Calculated properties

O3-NaRhO<sub>2</sub> (R-3m); DFT (PBEsol); lattice constant a: 3.126 Å; lattice constant c: 15.28 Å [observed: a = 3.097, c = 15.527 Å (diffraction)]
wurtzite GaAs (P6<sub>3</sub>mc), (11-20) face, film thickness 6.0 Å; vdW-DF-C09 (remark: doubtful: it includes the strain energy of another functional's geometry); surface energy: 0.8 J/m2 [observed: GaAs (zinc-blende, F-43m): surface energy 0.86 J/m² ((110) face)]
C8 Hf7 Zr1 (P4/mmm), neutral vacant carbon site (site 3 of 4), 32-atom supercell; DFT (PBE); density of states within about 0.4 eV of the Fermi level: 0.191 states/eV per atom
B2 C1 La1 Ni2 (I4/mmm); WC; density of states within about 0.2 eV of the Fermi level: 0.368 states/eV per atom
Ge2 Si3 Sn1 (Cm); DFT (r2SCAN) (remark: doubtful: the gap is so narrow that the bands may be inverted); electron effective mass: 0.24 m_e
H2PbFe2As2O10 (C2/m); DFT (PBE) (remark: not the ground state); largest spin moment on one atom: 3.803 μB
Al2 Ca1 Si2 (P-3m1), (11-20) face, film thickness 8.3 Å; DFT (LDA); ionization potential: 3.8 eV
Co1 Ni1 Ru1 Si8 V1 (Cm); DFT (PBE); density: 4.859 g/cm³; mean distance to the nearest neighbour: 2.337 Å; lattice constant a: 14.45 Å; lattice constant b: 3.698 Å; lattice constant c: 6.404 Å; β of the conventional cell: 99.13 °
Cd2 Hf1 O6 Zr1 (R3), neutral vacant oxygen site (4-fold site), 30-atom supercell; DFT (PBE); mean outward shift of the defect site's first shell of neighbours: -0.199 Å; largest shift of a host atom: 0.684 Å
Ge1 Sb2 Se4 (R-3m), (11-20) face, film thickness 3.9 Å; DFT (PBEsol); surface energy: 0.1 J/m2
Ge1 Si2 Sn1 (R3m), neutral vacant tin site, 28-atom supercell; PW91; computed gap between filled and empty levels: 0.000 eV
rock-salt TiN (Fm-3m), (001) surface, 10.6 Å film; revPBE (remark: doubtful: it includes the strain energy of another functional's geometry); surface energy: 1.0 J/m2
Bi1 Sb1 Sn1 Te4 (R3m); r²SCAN+rVV10; hole mass (harmonic mean over directions): 0.065 m_e
B20 RuGe (P213), (001) surface, 12.2 Å film; rev-vdW-DF2; surface energy: 1.9 J/m2
C1 Nb1 (P6<sub>3</sub>/mmc), (0001) face, film thickness 11.1 Å; revPBE; computed band gap: 0.0 eV [observed: bulk C1 Nb1 (phase not stated): band gap 0 eV (a metal, no gap)]
Al2 In1 N6 Sc1 Y2 (C2/m); r²SCAN+rVV10 (remark: doubtful: it includes the strain energy of another functional's geometry); formation energy: -1.4 eV/atom
chalcopyrite AgInTe<sub>2</sub>; DFT (r2SCAN); volume: 34 Å³/atom [observed: volume 33.02 Å³/atom (diffraction)]
ferroelectric NaNO<sub>2</sub>, (1 0 0) face, film thickness 8.9 Å; HSE06@PBE; ionization potential: 6.7 eV
O2 Si1 (P1), arsenic substitutional on oxygen (site 3 of 8), on 1 of 16 sublattice sites; WC; net spin moment of the cell: 1 μB; largest spin moment on one atom: 0.324 μB
HfZrGeSiO8 (I-4); DFT (PBE); electron effective mass: 1.49 m_e
Mo1 Se4 W1 (Pmma), 2D sheet, layer count 1; DFT (LDA); computed smallest direct gap: 1.522 eV [observed: bulk Mo1 Se4 W1 (alloy, P63/mmc): smallest direct gap 1.6 eV (80 K, reflectance)]
MgHg2STe2 (P3m1), (11-20) surface, 8.9 Å film; DFT (r2SCAN); mean distance to the nearest neighbour: 2.598 Å; distance between the film's outermost nuclei: 7.534 Å; shortest distance between two atoms: 2.376 Å
Ge1 S1 Se1 (P3m1), 2D sheet, 2L; MACE-MPA-0+D3(BJ) (machine-learned potential); cleavage energy: 0.4 J/m2
Al2 N4 Nb1 O2 Ta1 (P1); HSE06@PBE; computed widest gap near the Fermi level: 4.306 eV; computed gap between filled and empty levels: 4.306 eV
Na1 Rb1 (Pm-3m); PBEsol+D3(BJ) (remark: doubtful); energy of mixing from Rb and Na in the Im-3m structure: 31.64 meV/atom
Ge1 S1 Se1 Sn1 (Pm), 2D sheet, 2L; rev-vdW-DF2 (remark: doubtful); electron affinity: 4.3 eV
Al1 As1 P1 Tl1 (P3m1), (11-20) face, film thickness 6.2 Å; DFT (PBEsol); ionization potential: 5.4 eV
GeSi9 (Cm), neutral Si vacancy (site 6 of 9), 30-atom cell; DFT (r2SCAN); mean outward shift of the defect site's first shell of neighbours: -0.575 Å; largest shift of a host atom: 2.096 Å
baddeleyite (ZrO<sub>2</sub>), (0 0 1) face, film thickness 10.3 Å; DFT (r2SCAN); surface energy: 1.6 J/m2 [observed: ZrO2 (monoclinic, P21/c): mean surface energy 1.9 J/m² (surface enthalpy, derived from calorimetric data)]
Ag (Fm-3m), (0 0 1) face, film thickness 12.4 Å; BLYP; work function: 3.8 eV [observed: work function 4.64 eV (fcc, single crystal, (001) face)]
Al2 As3 Ga1 (Immm); GFN1-xTB (tight binding); bulk modulus: 81 GPa
S1 Se1 Sn1, 2D sheet; HSEsol; computed band gap: 1.5 eV